Computed values

1. orthorhombic SiS2, applied [100]–[010] shear of +3.6%: DSH (remark: doubtful: differences from other cells or methods may come from unequal k-meshes, smearings or other settings) calculated bandgap energy 4.73 eV
2. monoclinic InZnAgS3 (space group Cm, monoclinic): HSE06 V/N 23.1 Å³/atom
3. La4Te3SeS2 (space group Pm): PET-OMat-S+D3(BJ) (machine-learned potential) V/N 33.1 Å³/atom
4. rhombohedral MoCr3Nb2 (space group R-3m, rhombohedral), -0.5% isotropic strain within the (0001) plane: r2SCAN electronic DOS in a window of about ±0.2 eV centered on the Fermi energy 1.035 states/eV per atom, E_strain 0.548 meV per atom, mean biaxial stress (tension positive) -1.499 GPa
5. tetragonal InZrLu2 (space group P4/mmm, tetragonal): PBEsol (remark: without LO-TO splitting) highest optical phonon frequency at Γ 149 cm-1
6. orthorhombic TaBiBa4O8 (space group Cmmm, orthorhombic): r2SCANh calculated bandgap energy 3.05 eV
7. ScLiO2 (space group R-3m): RPA@r2SCAN formation enthalpy -3.11 eV atom⁻¹
8. Zr3S3Se2Te (space group P3m1): optB88-vdW (remark: doubtful: it includes the strain energy of another functional's geometry) formation enthalpy -1.57 eV atom⁻¹
9. orthorhombic WBa2O5 (space group Pnma, orthorhombic), uniaxial [001] strain of +3%, laterally clamped: PBEsol (remark: without LO-TO splitting) highest optical phonon frequency at Γ 820 cm-1
10. triclinic BiInSbTe (space group P-1, triclinic): PET-OMat-S (machine-learned potential) V/N 33.4 Å³/atom
11. ScAlO3 (space group P21/m): PBEsol lowest zone-centre optic mode frequency (negative when imaginary) 121.7 cm-1, average ε∞ 3.569, directionally averaged long-wavelength refractive index 1.889
12. monoclinic ZrSSe (space group P2_1/m, monoclinic): evGW0@r2SCAN calculated bandgap energy 1.51 eV [expt.: ZrSSe (alloy, P-3m1): band gap 1.32 eV (optical absorption)]
13. CuAg3Si2Se6 (space group P1), at 0.5 GPa: HSE06 V/N 23.8 Å³/atom
14. tetragonal Al3GaIn4Sb8 (space group I-4m2, tetragonal): HISS+SOC calculated minimum direct energy gap 0.791 eV
15. Sc2ZrPdPt2 (space group C2/c), +1% biaxial strain in the (001) plane: MS-PBEl electronic DOS in a window of about ±0.4 eV centered on the Fermi energy 0.493 states/eV per atom
16. tetragonal ZnAu3Y4 (space group P4/mmm, tetragonal): AM05 electronic DOS in a window of about ±0.2 eV centered on the Fermi energy 0.651 states/eV per atom